Computed values

Calculations on RhSn$_2$ (space group I4/mcm) with DFT (PBEsol) yield an atomic volume of 19.4 Å³/atom. Experimentally, RhSn2 (I4/mcm) has a volume of 19.37 Å³/atom (diffraction).

Calculations on CrAl (space group Fd$\bar{3}$m) (+1.5% biaxial strain parallel to (110)) with r2SCAN meta-GGA yield a theoretical VBM–CBM gap of 0.43 eV.

Calculations on BaPbRuGe$_2$ (space group I4mm) with HSE06 hybrid DFT yield a frequency of the lowest Γ-point optical mode (negative values denote imaginary frequencies) of 61.58 cm^-1.

Calculations on Ge$_3$STe$_2$ (space group Cm) with r2SCAN+rVV10 (remark: doubtful) yield a directionally averaged hole effective mass (harmonic mean) of 0.213 mₑ.

Calculations on CaLa$_2$MnO$_6$ (space group R$\bar{3}$) with B3LYP yield a theoretical VBM–CBM gap of 4.61 eV.

With r2SCAN meta-GGA, we obtain for CaNiOS (space group Cmc2$_1$) a formation energy per atom of -1.68 eV per atom.

With HSE06+D3(BJ), we obtain for C$_8$H$_{20}$Cl$_4$Se$_2$Sn (space group P2$_1$/c) (at a pressure of 1 GPa) a theoretical direct gap E$_g$,dir of 3.712 eV.

Calculations on rock-salt LuBi (space group Fm-3m) (-0.5% uniaxial strain along [001]) with LDA+SOC yield an average DOS within approximately ±0.2 eV of the Fermi level of 0.188 states/eV per atom and a ⟨v$_F$⟩ of 6.887 10⁵ m/s.

Calculations on neptunium(III) chloride (space group P6$_3$/m) (uniaxial [0001] strain of +1%) with DFT (PBEsol) yield a strong-absorption edge at α = 10 × 10⁴ cm⁻¹ of 3.199 eV, a reflectivity R(λ = 589 nm) of 16.26 %, a refractive index at 589 nm of 2.351, an extinction coefficient k at 589 nm of 0.022, a refractive index at 193 nm of 2.706 and an extinction coefficient k at 193 nm of 0.699.

Calculations on Ta$_2$Cr (space group I4/mmm) with HSE12 yield an elastic Debye temperature θ$_D$ of 248.2 K.

With DFT-LDA, we obtain for TlICl6 (space group R-3m) (remark: doubtful: it includes the strain energy of another functional's geometry) a formation energy per atom of -0.52 eV per atom.

With PET-OMAD-S (machine-learned potential), we obtain for Sc$_5$CN$_4$ (space group I4/m) (remark: without LO-TO splitting) an ω$_{max}$(Γ) of 580 cm^-1.

Calculations on K2CuC2O6 (space group Fdd2) (at 3 GPa) with GW (G₀W₀@r2SCAN) yield a theoretical VBM–CBM gap of 4.73 eV.

Calculations on HfWO$_4$ (space group P4/nmm) (-1% biaxial strain parallel to (001)) with r2SCAN meta-GGA yield a theoretical VBM–CBM gap of 0.00 eV.

With r2SCAN meta-GGA, we obtain for Cs2PbZn2S4 (space group C2/m) (-0.8% biaxial strain in the (001) plane) a strong-absorption edge at α = 10 × 10⁴ cm⁻¹ of 3.431 eV, a reflectivity R(λ = 589 nm) of 19.10 %, a refractive index at 589 nm of 2.553, an extinction coefficient k at 589 nm of 0.000, a refractive index at 193 nm of 1.760 and an extinction coefficient k at 193 nm of 1.326.

With DFT-LDA, we obtain for NaMoIn2F6 (space group P4/mmm) (P4/mmm order with 33% unlike pairs) (remark: doubtful: it includes the strain energy of another functional's geometry) a ΔE vs. Fm$\bar{3}$m order of 69.53 meV atom⁻¹.

With HSE06+D3, we obtain for xenon (space group P6$_3$/mmc) (at a pressure of 2 GPa) a theoretical VBM–CBM gap of 7.53 eV. Experimentally, Xe (solid) at ambient pressure has a band gap of 9.28 eV (ionization to conduction band bottom).

With DFT (PBEsol), we obtain for CaVCrB$_6$ (space group Imm2) an average DOS within approximately ±0.2 eV of the Fermi level of 0.376 states/eV per atom.

With HSE12s, we obtain for NaHg2GaS4 (space group P1) (remark: doubtful: it includes the strain energy of another functional's geometry) a ΔE vs. I$\bar{4}$2m order of 27.06 meV atom⁻¹.

With r2SCAN meta-GGA, we obtain for BeCuGaSe$_3$ (space group Cc) (-1% biaxial strain parallel to (001)) an atomic volume of 19.9 Å³/atom.

Calculations on AuCuCl$_6$ (space group R$\bar{3}$) with SevenNet-l3i5 (machine-learned potential) yield a frequency of the lowest Γ-point optical mode (negative values denote imaginary frequencies) of -142.2 cm^-1.

Calculations on pyrite-type GeN$_2$ with r2SCAN meta-GGA yield a median of the optical transition energies of 8.701 eV.

With SevenNet-0 (machine-learned potential), we obtain for YAg$_3$Sb$_2$ (space group P$\bar{3}$m1) a frequency of the lowest Γ-point optical mode (negative values denote imaginary frequencies) of 50.20 cm^-1.

Calculations on ZrCr$_2$Pd$_9$ (space group P4/mmm) with PET-OMat-S (machine-learned potential) yield a Hill-averaged shear modulus G$_H$ of 72.34 GPa, a Hill Young's modulus E$_H$ of 185.6 GPa, an elastic stiffness constant C$_{11}$ of 207.2 GPa, an elastic stiffness constant C$_{12}$ of 112.3 GPa, an elastic stiffness constant C$_{13}$ of 109.8 GPa and an elastic stiffness constant C$_{33}$ of 202.2 GPa.

With HSE06 hybrid DFT, we obtain for MgSbS$_2$I (space group C2/m) a mean distance between the S site and its first-shell neighbors of 2.740 Å.

Calculations on NiCrSb$_2$ (space group P6$_3$/mmc) (constrained to the NiWSb$_2$ lattice) with PBEsol+DMFT yield a largest lasting magnetic moment of any d shell in the paramagnetic regime of 3.568 μB and a largest instantaneous d-shell magnetic moment of 3.790 μB.

With HSE06 hybrid DFT, we obtain for K$_2$SeF$_2$Cl$_4$ (space group I4/mmm) an atomic volume of 25.1 Å³/atom.

With r2SCAN meta-GGA, we obtain for V$_5$S$_4$ (space group I4/m) (+2.4% biaxial strain parallel to (100)) an atomic volume of 14.4 Å³/atom. Experimentally, unstrained V5S4 (I4/m) has a volume of 14.47 Å³/atom (diffraction).

Calculations on Ba$_2$ScAuSe$_6$ (space group Fm$\bar{3}$m) with TPSS yield an average DOS within approximately ±0.2 eV of the Fermi level of 0.634 states/eV per atom.

With PET-MAD-S 1.6+D3(BJ) (machine-learned potential), we obtain for C4H6N2Se3 (space group P21/c) (remark: without LO-TO splitting) an ω$_{max}$(Γ) of 3164 cm^-1.

Calculations on magnesium pyrovanadate (space group C2/m) with HSE06 hybrid DFT yield a theoretical direct gap E$_g$,dir of 4.268 eV and a directionally averaged hole effective mass (harmonic mean) of 2.124 mₑ.

With r2SCAN meta-GGA, we obtain for AgCu$_2$In$_5$ (space group Cm) (-2.4% (001) biaxial strain, out-of-plane dimension fixed) (remark: doubtful: the k-mesh, or the interpolation on it, may be too coarse) an average DOS within approximately ±0.2 eV of the Fermi level of 0.301 states/eV per atom.